First-principles data

PBEsol gives the (0001) surface of eta-Ni3Ti (18.7 Å film) (remark: doubtful: it includes the strain energy of another functional's geometry) a surface energy of 2.71 J/m^2.
PBEsol gives PdPtGe2 (Pmn2_1) a length of lattice vector a of 3.652 Å, a unit-cell parameter b of 5.716 Å, a c-axis lattice parameter of 6.135 Å, a theoretical density of 11.59 g/cc, a mean NN distance of 2.483 Å and a shortest interatomic distance d_min of 2.479 Å.
PBEsol predicts that the (1 1 1) surface of L12 Au3Ni (6.8 Å film) has a mean NN distance of 2.729 Å, a slab thickness d between the centres of the outermost atoms of 4.645 Å and a shortest interatomic distance d_min of 2.682 Å.
optB88-vdW predicts that a neutral Nb_Ta center in ordered Ta0.5Nb0.5Al3 (P4/mmm) (32-atom cell, from the pure elements) (remark: doubtful: it includes the strain energy of another functional's geometry) has a defect formation enthalpy ΔHf of -0.43 eV.
SevenNet-l3i5 (machine-learned potential) predicts that VTi2HfO8 (P-1) has a Voigt–Reuss–Hill shear modulus of 91.57 GPa, an isotropic Young's modulus in the Voigt–Reuss–Hill (VRH) scheme of 240.8 GPa, a highest Gamma-point phonon wavenumber of the calculated cell of 761.1 1/cm, an energy of mixing ΔE_mix (reference states: Ti3VO8 and Hf3VO8, both in space group C2/m) of 7.551 meV atom⁻¹, a VRH Poisson's ratio of 0.315 and a longitudinal acoustic velocity (polycrystalline average) of 7.741 km s⁻¹.
LDA predicts that the (0 0 1) surface of TiO2(B) (C2/m) (12.7 Å film) (remark: doubtful: the k-points may have missed a band edge, or a crossing of bands) has a theoretical Eg of 2.53 eV. In experiments on TiO2 (TiO2 (B), C2/m), the band gap is 3.0 eV (n-type).
LDA predicts that SnHfS2Se2 (C2/m) has a near-Fermi-level density of states (DOS, window half-width ≈ 0.2 eV) of 0.187 states/eV per atom.
PBEsol predicts that the (10-11) surface of Cu4Pt (R-3m) (6.8 Å film) (remark: doubtful: the k-mesh, or the interpolation on it, may be too coarse) has a near-Fermi-level density of states (DOS, window half-width ≈ 0.2 eV) of 0.418 states/eV per atom.
MACE-MPA-0 (machine-learned potential) gives an In_Pb center (site 6 of 6) in Pb6SSe3Te2 (P3m1) (1 in 18) a substitution energy E_sub of 0.42 eV.
RPBE predicts that TiZrBa2O6 (Pmm2) has a theoretical Eg of 2.38 eV. Experiment gives TiZrBa2O6 (alloy, Pm-3m) a band gap of 3.3 eV (diffuse reflectance).
MACE-MPA-0 (machine-learned potential) gives LiNa2N3C3O3 (Cm) a highest Gamma-point phonon wavenumber of the calculated cell of 2238 1/cm.
PBE predicts that a slab model of the (11-20) surface of ordered Ga0.5Al0.5As (about 10 Å thick ({110} on the underlying cubic axes)) has a length of lattice vector a of 7.043 Å, a unit-cell parameter b of 7.046 Å, a mean NN distance of 2.470 Å and a thickness excluding van der Waals radii of 8.585 Å.
PBE gives BiSnSbTe4 (C2/m) (remark: doubtful: it includes the strain energy of another functional's geometry) an E_form of -0.20 eV per atom.
PBE+D3(BJ) predicts that a two-dimensional crystal of 2H-SnS2 (P-3m1) (1 layer) has a valence band maximum below the vacuum level of 6.76 eV. In the lab, SnS2 (P-3m1) shows an ionisation energy of 6.44 eV (single crystal, 300 K, slight surface contamination, possible band bending, XPS).
r²SCAN predicts that the (1 0 0) surface of NiCo2Si6 (I4/mmm) (5.6 Å film) has a workfunction of 5.00 eV.
r²SCAN predicts that Nb4TaN5 (Amm2) has a theoretical Eg of 0.00 eV.